Simulation summary

C15 ScAl2 (Fd-3m), (311) surface by r2SCAN meta-GGA -> work function φ 3.9 eV
L12 Pt₃Ag, (111)-oriented surface by r2SCAN meta-GGA -> work function φ 5.3 eV
C15 HfNi2 (Fd-3m), (211) surface, no spin by DFT (PBEsol) -> work function φ 4.3 eV
Ir4Al13 (C2/m), (010) surface by r2SCAN meta-GGA -> work function φ 4.3 eV
Ir₂Al₃ (#71), (001)-oriented surface by r2SCAN meta-GGA -> work function φ 3.1 eV
Ca6PtAg5 (Cmmm), (100) surface by r2SCAN meta-GGA -> work function φ 2.8 eV
ZrPd2Si2 (I4/mmm), (103) surface by r2SCAN meta-GGA -> work function φ 4.4 eV
ThGe₂ (#65), (100)-oriented surface by r²SCAN+rVV10 -> work function φ 4.0 eV
DyPt₂In (#194), (101̄2)-oriented surface by r2SCAN meta-GGA -> work function φ 3.8 eV
PaHfTc2 (Fm-3m), (210) surface by r²SCAN+rVV10 -> work function φ 3.6 eV
Fe₆Ga (#166), (101̄0)-oriented surface by r2SCAN meta-GGA -> work function φ 4.1 eV
Be (#194), (202̄1)-oriented surface by r²SCAN+rVV10 -> work function φ 4.8 eV; vs observed: Be (P63/mmc): work function = 4.98 eV
ReGaGe (P4/nmm), (001) surface by r2SCAN meta-GGA -> work function φ 4.6 eV
La5In2 (C2/c), (201) surface by r2SCAN meta-GGA -> work function φ 3.2 eV
Ta3Ge2 (P4/mbm), (221) surface by DFT (PBEsol) -> work function φ 4.4 eV
Mg₂Ni₃P (#166), (011̄2)-oriented surface, no spin by r²SCAN+rVV10 -> work function φ 4.0 eV
MoCr₂C (#63), (112)-oriented surface, no spin by r2SCAN meta-GGA -> work function φ 4.6 eV
Sr2Mg17 (R-3m), (10-11) surface by r²SCAN+rVV10 -> work function φ 3.4 eV
TiReB (#63), (111)-oriented surface by r2SCAN meta-GGA -> work function φ 4.6 eV
Ti₂NbZn (#225), (331)-oriented surface by r2SCAN meta-GGA -> work function φ 4.0 eV
YAu (#63), (110)-oriented surface by r²SCAN+rVV10 -> work function φ 3.9 eV
ZnRuO₄ (#65), (311)-oriented surface by r2SCAN meta-GGA -> work function φ 6.3 eV
Nb₃Mo (#123), (211)-oriented surface by r2SCAN meta-GGA -> work function φ 3.8 eV
CePd₇Au₄ (#2), (1̄21)-oriented surface by RPBE -> work function φ 4.4 eV
Zr₅Sn₃ (#193), (101̄0)-oriented surface by r²SCAN+rVV10 -> work function φ 4.4 eV
V₆CoSi (#200), (201)-oriented surface, no spin by r2SCAN meta-GGA -> work function φ 4.4 eV
MAB phase Mn₂AlB₂, (151)-oriented surface by r2SCAN meta-GGA -> work function φ 4.5 eV
LaPm2Si4 (Immm), (110) surface by r2SCAN meta-GGA -> work function φ 3.4 eV
LaIn₅ (#71), (001)-oriented surface by r2SCAN meta-GGA -> work function φ 4.0 eV
Ac₂SnTe (#141), (100)-oriented surface by r²SCAN+rVV10 -> work function φ 3.4 eV
HfB (#63), (010)-oriented surface by r²SCAN+rVV10 -> work function φ 3.6 eV
Ti₂Zn₂Al (#65), (111)-oriented surface by r2SCAN meta-GGA -> work function φ 4.2 eV